Simulation summary

CuSiO [C2], no spin / r2SCAN / V/N 13.8 Å3/atom
orthorhombic NiWS4 [Ibam] / r²SCAN+rVV10 / V/N 24.5 Å3/atom
orthorhombic Nb2Te5 [Pnma] / r²SCAN+rVV10 / V/N 27.9 Å3/atom
tetragonal LaFe4Si2 [P4/nmm] / r2SCAN / V/N 15.3 Å3/atom
monoclinic SiS3 [P2_1/c] / r²SCAN+rVV10 / V/N 23.8 Å3/atom
monoclinic Ba2CuInS4 [P2_1] / r2SCAN / V/N 27.2 Å3/atom
tetragonal AuScO [P4/nmm] / r2SCAN / V/N 15.5 Å3/atom
tetragonal SrSc4Pd5 [P4/mmm] / r2SCAN / V/N 19.2 Å3/atom
monoclinic CuCoIn2Se5 [Pm] / r²SCAN+rVV10 / V/N 24.1 Å3/atom
Mg3WN4 [Pmn21] / r2SCAN / V/N 12.8 Å3/atom
rhombohedral Mg2Mn3Ga [R-3m] / r2SCAN / V/N 17.1 Å3/atom
AgSbTe2 [P-3m1] / r²SCAN+rVV10 / V/N 29.6 Å3/atom [experimental value: AgSbTe2 (P4/mmm): volume 27.91 Å³/atom (293 K, diffraction)]
tetragonal Zn2In2Se5 [I-4] / r²SCAN+rVV10 / V/N 25.8 Å3/atom
Ga3P4 [C2] / r²SCAN+rVV10 / V/N 20.0 Å3/atom
tetragonal ZnBe2S3 [I-4] / r²SCAN+rVV10 / V/N 15.9 Å3/atom
HfTiO4 [P-421m] / r²SCAN+U / V/N 11.5 Å3/atom
triclinic AlWO5 [P-1] / r²SCAN+rVV10 / V/N 10.4 Å3/atom
LiBeAl2Sb3 [P63] / r2SCAN / V/N 24.1 Å3/atom
VNi3P3 [Cm] / r²SCAN+rVV10 / V/N 12.1 Å3/atom
orthorhombic LaBiFe2O6 [Pmn2_1] / r2SCAN / V/N 12.2 Å3/atom
BaSr2Be6As6 [P-31m] / r2SCAN / V/N 19.7 Å3/atom
monoclinic YRuO6Cl [Pc] / r²SCAN+rVV10 / V/N 15.1 Å3/atom
rhombohedral AuRhS2 [R-3m] / r2SCAN / V/N 19.0 Å3/atom
NbNF2 [P21/c] / r²SCAN+rVV10 / V/N 12.9 Å3/atom
orthorhombic PrH3 [Pnma] / r2SCAN / V/N 10.5 Å3/atom
Y2MoN4 [P21] / r2SCAN / V/N 15.2 Å3/atom
Gd2SnO5 [Cm] / r²SCAN+rVV10 / V/N 13.4 Å3/atom
hexagonal Bi2S5 [P6_3/mmc] / r²SCAN+rVV10 / V/N 24.4 Å3/atom
Ru34SiO2 [P-3m1] / r2SCAN / V/N 13.4 Å3/atom
orthorhombic K2Na3B3 [Cmce] / r2SCAN / V/N 32.9 Å3/atom
tetragonal BiTiO3 [P4_12_12] / r²SCAN+U+rVV10 / V/N 13.5 Å3/atom
tetragonal TcAu2Tl5 [P4/nmm] / r2SCAN / V/N 25.5 Å3/atom